First-principles data

Crystal & Symmetry & Case & Method & Remark & Result & measured \\
\hline
Fe$_{7}$Ni & Pmmm & -2.25% biaxial strain in the (001) plane & DFT-PBEsol & - & density of electronic states g(E) within roughly 0.2 eV on either side of the Fermi level 1.183 states/eV per atom; spin polarization near the Fermi level -7.76 %; highest spin magnetic moment among all atomic sites 2.495 Bohr magnetons; elastic strain energy 14.36 meV atom⁻¹; mean in-plane stress (negative in compression) -9.777 GPa & - \\
Co$_{2}$Pt$_{2}$NiAl$_{5}$ & Amm2 & +2.4% uniaxial strain along [010], other dimensions held & DFT-PBEsol & - & density of electronic states g(E) within roughly 0.2 eV on either side of the Fermi level 0.515 states/eV per atom; spin polarization near the Fermi level 4.80 %; elastic strain energy 6.805 meV atom⁻¹; applied uniaxial stress (σ > 0 for tension) 6.889 GPa & - \\
CeCuPb & P6$_{3}$/mmc & - & TASK & - & density of electronic states g(E) within roughly 0.2 eV on either side of the Fermi level 1.671 states/eV per atom; spin polarization near the Fermi level 93.95 %; highest spin magnetic moment among all atomic sites 0.940 Bohr magnetons & - \\
Mg$_{2}$Ni$_{3}$Si Laves phase & - & -3% uniaxial strain along [0001], other dimensions held & DFT-PBEsol & - & density of electronic states g(E) within roughly 0.2 eV on either side of the Fermi level 0.350 states/eV per atom; elastic strain energy 11.18 meV atom⁻¹; applied uniaxial stress (σ > 0 for tension) -9.431 GPa & - \\
Fe$_{4}$Cu$_{3}$Pt$_{2}$ & Imm2 & - & DFT-PBEsol & - & density of electronic states g(E) within roughly 0.2 eV on either side of the Fermi level 0.729 states/eV per atom; spin polarization near the Fermi level -39.96 %; highest spin magnetic moment among all atomic sites 2.682 Bohr magnetons & - \\
Sr$_{2}$MgHg$_{3}$ & Cm & - & DFT-PBEsol & - & density of electronic states g(E) within roughly 0.2 eV on either side of the Fermi level 0.682 states/eV per atom; Hill shear modulus 11.60 GPa; polycrystalline Young's modulus (Hill) 31.60 GPa; Poisson's ratio from the Hill-averaged bulk and shear moduli 0.363; aggregate compressional wave velocity V$_{P}$ 2.585 km s⁻¹; polycrystalline transverse sound velocity 1.200 km s⁻¹ & - \\
Y$_{4}$Ir$_{3}$Au & P4/mmm & - & TM & doubtful & density of electronic states g(E) within roughly 0.2 eV on either side of the Fermi level 0.427 states/eV per atom & - \\
Co$_{2}$Si$_{3}$ & P$\bar{3}$m1 & on the lattice of Co2Al3 & GAM & - & density of electronic states g(E) within roughly 0.2 eV on either side of the Fermi level 0.391 states/eV per atom & - \\
La$_{2}$P & I4/mmm & - & DFT (LDA) & - & density of electronic states g(E) within roughly 0.2 eV on either side of the Fermi level 1.179 states/eV per atom & - \\
HfSn$_{2}$Se$_{6}$ & R$\bar{3}$ & +1% biaxial strain in the (0001) plane & DFT (LDA) & - & density of electronic states g(E) within roughly 0.2 eV on either side of the Fermi level 0.158 states/eV per atom & - \\
CrCu$_{5}$ & Cmmm & on the lattice of CrNi5 & DFT (LDA) & - & density of electronic states g(E) within roughly 0.2 eV on either side of the Fermi level 0.568 states/eV per atom; spin polarization near the Fermi level 1.14 %; highest spin magnetic moment among all atomic sites 2.429 Bohr magnetons & - \\
Au$_{5}$Cd & P$\bar{6}$2m & on the lattice of Au5Zn & OFR2 & - & density of electronic states g(E) within roughly 0.2 eV on either side of the Fermi level 0.268 states/eV per atom & - \\
LaCoGeN & P4/nmm & - & DFT-PBEsol & - & density of electronic states g(E) within roughly 0.2 eV on either side of the Fermi level 0.514 states/eV per atom & - \\
Ag7In & Fmmm & - & r2SCAN+SOC & - & density of electronic states g(E) within roughly 0.2 eV on either side of the Fermi level 0.274 states/eV per atom & - \\
Fe$_{2}$MnPd & Fm$\bar{3}$m & - & MS-PBEl & - & density of electronic states g(E) within roughly 0.2 eV on either side of the Fermi level 0.917 states/eV per atom; mean Fermi velocity ⟨v$_{F}$⟩ 2.950 10⁵ m/s; spin polarization near the Fermi level -70.69 %; highest spin magnetic moment among all atomic sites 3.213 Bohr magnetons & - \\
Ba$_{3}$ScPt$_{4}$ & P4/mmm & - & DFT-r2SCAN & - & density of electronic states g(E) within roughly 0.2 eV on either side of the Fermi level 0.283 states/eV per atom; Hill shear modulus 20.88 GPa; polycrystalline Young's modulus (Hill) 56.56 GPa; elastic stiffness coefficient c$_{11}$ 103.7 GPa; elastic stiffness coefficient c$_{12}$ 41.06 GPa; elastic stiffness coefficient c$_{13}$ 42.29 GPa & - \\
ZrTi$_{2}$Ta$_{6}$ & C2/m & - & HISS & - & density of electronic states g(E) within roughly 0.2 eV on either side of the Fermi level 1.000 states/eV per atom & - \\
ScTa$_{2}$Ga$_{4}$ & I4/mmm & +1.5% biaxial strain in the (001) plane & r2SCAN+SOC & - & density of electronic states g(E) within roughly 0.2 eV on either side of the Fermi level 0.362 states/eV per atom; elastic strain energy 6.811 meV atom⁻¹; mean in-plane stress (negative in compression) 4.176 GPa & - \\
TiMoCo$_{3}$Pt$_{3}$ & P$\bar{4}$m2 & - & WC & - & density of electronic states g(E) within roughly 0.2 eV on either side of the Fermi level 0.940 states/eV per atom; spin polarization near the Fermi level -39.72 %; highest spin magnetic moment among all atomic sites 1.363 Bohr magnetons & - \\
Ti$_{5}$VAlC$_{3}$ & R3m & -1% uniaxial strain along [0001] & DFT-PBEsol & - & density of electronic states g(E) within roughly 0.2 eV on either side of the Fermi level 0.613 states/eV per atom; highest spin magnetic moment among all atomic sites 0.000 Bohr magnetons & - \\
NbV$_{4}$Ir & F$\bar{4}$3m & - & DFT-r2SCAN & - & density of electronic states g(E) within roughly 0.2 eV on either side of the Fermi level 1.227 states/eV per atom & - \\
Ti$_{5}$Ta & P$\bar{6}$2m & - & DFT-HSE06 & - & density of electronic states g(E) within roughly 0.2 eV on either side of the Fermi level 0.954 states/eV per atom & - \\
half-Heusler NiMnSb & - & +2.25% biaxial strain in the (001) plane & DFT-PBEsol & - & density of electronic states g(E) within roughly 0.2 eV on either side of the Fermi level 0.250 states/eV per atom; mean Fermi velocity ⟨v$_{F}$⟩ 7.998 10⁵ m/s; spin polarization near the Fermi level 94.87 %; highest spin magnetic moment among all atomic sites 3.641 Bohr magnetons; elastic strain energy 9.480 meV atom⁻¹; mean in-plane stress (negative in compression) 4.089 GPa & unstrained NiMnSb (F-43m): ordered moment = 3.79 μB (for Mn, at 15 K, by polarised neutron scattering) \\
HfLi$_{4}$Zn & F$\bar{4}$3m & - & DFT-PBEsol & - & density of electronic states g(E) within roughly 0.2 eV on either side of the Fermi level 0.364 states/eV per atom & - \\